Q: What does HSE06@PBE give for Ge2BiSb3Te8 (Pm, no. 6) (under biaxial strain of -2.4% in the (001) plane) (remark: doubtful: the step to a band edge, which was taken from another method's bands, may not hold here)?
A: The theoretical E_gap is 0.3 eV.

Q: What does PBE give for Ti6AlSiC4 (P-6m2, no. 187) (-3% strain along the [11-20] axis, no transverse cell relaxation)?
A: The theoretical E_gap is 0.0 eV.

Task: estimate the r2SCAN result for the aluminum indium gallium arsenide AlIn2GaAs4 (P-42m, no. 111).
Answer: theoretical E_gap 0.7 eV

Task: estimate the HSE06@PBE result for Ga2SeS (P-6m2, no. 187).
Answer: theoretical E_gap 1.9 eV

Task: estimate the LDA result for LuTaO4 (lutetium tantalate) (P-4m2, no. 115).
Answer: theoretical E_gap 2.3 eV

Task: estimate the SCAN result for HNiO2 (Cmcm, no. 63).
Answer: theoretical E_gap 0.0 eV
In the lab, HNiO2 (phase not stated) shows an optical gap of 1.75 eV (approximate, n-type, charged electrode material, optical absorption).

Q: What does LDA give for a 2D slab of MoTe2 (molybdenum ditelluride) (both in-plane lattice constants changed by +1.5%)?
A: The theoretical E_gap is 0.0 eV.

Q: What does PBE0@PBE give for W2SeTe3 (P-3m1)?
A: The theoretical E_gap is 1.6 eV.

Task: estimate the r2SCAN result for MgZn3O4 (Pm) (-0.75% biaxial strain in the (010) plane).
Answer: theoretical E_gap 1.6 eV
In experiments on Mg0.25Zn0.75O (alloy, wurtzite, P63mc), the band gap is 3.8 eV (film, 300 K, optical absorption).

Q: What does PBEsol give for the tungsten rhenium oxide WReO6 (P4/mmm, no. 123) (under biaxial strain of +1.5% in the (001) plane)?
A: The theoretical E_gap is 0.0 eV.

Task: estimate the HSE06 result for cubic strontium titanate.
Answer: theoretical E_gap 3.3 eV
When it is measured, the band gap is 3.2 eV (cubic perovskite).

Q: What does AM05 give for MgSiP2 (magnesium silicon phosphide) (I-42d, no. 122) (same cell size and shape as MgSiAs2)?
A: The theoretical E_gap is 1.5 eV.
Measurements on unstrained MgSiP2 (chalcopyrite, I-42d) find a band gap of 2.03 eV (298 K, pseudodirect, E perpendicular to c, photoconductivity).